Q: What does DFT-r2SCAN give for the (021) facet of Ba2YInTe5 (barium yttrium indium telluride) [Cmc2_1] (remark: perhaps lowered by a distortion)?
A: The surface energy is 0.41 J/m2.

Q: What does r2SCAN+D4 give for HfTa2Te6 [P-31m]?
A: The bulk modulus is 29 GPa.

Task: estimate the DFT-r2SCAN result for Pb2TmSbO6 [C2/c].
Answer: electronic permittivity by r2SCAN 5.14

Task: estimate the an optimally tuned hybrid (PBE-based) result for Cd2TeSe [I-42d].
Answer: tuned share of exact exchange at short range 35.1 % and spread of the Wannier function that it's tuned on 3.65 Å²

Q: What does DFT-r2SCAN give for PtGe2Si21O48 [C2] (no spin)?
A: The density is 3.06 g/cm³ and the cohesive energy is 6.19 eV/atom.

Q: What does DFT-r2SCAN give for potassium pyrovanadate [C2/m]?
A: The magnetic moment is 0.00 μB/atom.

Task: estimate the DFT-r2SCAN result for a neutral Cu vacancy (V_Cu) in famatinite-type Cu3SbSe4.
Answer: change of the net moment by a vacancy 0.00 μB

Q: What does RPBE give for the (011) facet of ZrCuZn5 intermetallic [Pnma]?
A: The adsorption energy of O by RPBE is -1.41 eV, the adsorption energy of CO by RPBE is -1.11 eV and the adsorption energy of O less that of CO by RPBE is -0.30 eV.

Task: estimate the DFT-r2SCAN result for Mn3Fe9Rh intermetallic [P1].
Answer: energy of the cheapest swap of two unlike atoms -0.81 eV

Task: estimate the DFT-r2SCAN result for MgNiAl4 intermetallic [Cmcm].
Answer: root-mean-square Fermi velocity 8.59 10⁵ m/s, plasma frequency along a 7.09 eV, plasma frequency along b 4.30 eV and plasma frequency along c 6.07 eV

Q: What does DFT-r2SCAN give for the (001) facet of La2InTe (lanthanum indium telluride) [P4/mmm]?
A: The work function is 4.28 eV.

Task: estimate the DFT-r2SCAN result for thorium mononitride [P4/nmm].
Answer: volume 25.3 Å³/atom
Experiment gives ThN (Fm-3m) a volume of 17.01 Å³/atom (diffraction).

Q: What does DFT-r2SCAN give for Li32Ta31MoO64 (lithium tantalum molybdenum oxide) [Cm] (remark: the magnetic order is undecided)?
A: The magnetic moment is 0.01 μB/atom.

Task: estimate the DFT-r2SCAN result for RaAg2GeS4 [I-42m].
Answer: formation energy -0.91 eV/atom

Task: estimate the DFT-r2SCAN result for TiNb2C [C2/m].
Answer: computed band gap 0.00 eV

Task: estimate the DFT-PBEsol result for the (010) surface of Zn16Se15Br [Cm].
Answer: surface energy 0.26 J/m2

Q: What does DFT-HSE06 give for Ca2Sb2O7 [Imma]?
A: The static dielectric constant is 17.0.

Task: estimate the DFT-HSE06 result for Cu2CdGeTe3Se [Cm].
Answer: complexity factor of the holes in HSE06 1.1, hole mass in HSE06, in the lightest direction 0.24 mₑ, hole mass in HSE06, in the heaviest direction 0.82 mₑ, least vertical distance from the holes' band to the next, near its edge, in HSE06 0.07 eV, assured complexity factor of the holes in HSE06 1.1 and assured density-of-states mass of the holes in HSE06 0.44 mₑ

Q: What does DFT-r2SCAN give for NaScP2S6 [P-31c]?
A: The formation energy is -1.01 eV/atom.

Q: What does DFT-r2SCAN give for an ordered Ge0.75Si0.25O2(20-21) slab [P3_221]?
A: The surface energy is 1.26 J/m2.

Task: estimate the DFT-r2SCAN result for Hf4BeN2 (hafnium beryllium nitride) [Cmcm].
Answer: volume 14.2 Å³/atom

Task: estimate the DFT-r2SCAN result for an ordered VW0.5Mo0.5(331) slab [Fm-3m].
Answer: surface energy 3.20 J/m2

Q: What does r2SCAN+rVV10 give for MgInGaTe4 (magnesium indium gallium telluride) [I-4]?
A: The elongation of the equilibrium shape is 1.06, the flatness of the equilibrium shape is 1, the share of the equilibrium shape on its main form of face is 35 %, the mean surface energy of the equilibrium shape is 0.51 J/m², the formation energy of a 5 nm particle is -0.457 eV per atom and the sphericity of the equilibrium shape is 0.959.

Task: estimate the the study of doping limits (r2SCAN, against HSE06's band edges) result for CdIn2GeN4 [I-42m].
Answer: n-type doping limit below the conduction-band bottom -1.82 eV, p-type doping limit above the valence-band top 2.04 eV and lower doping limit -1.82 eV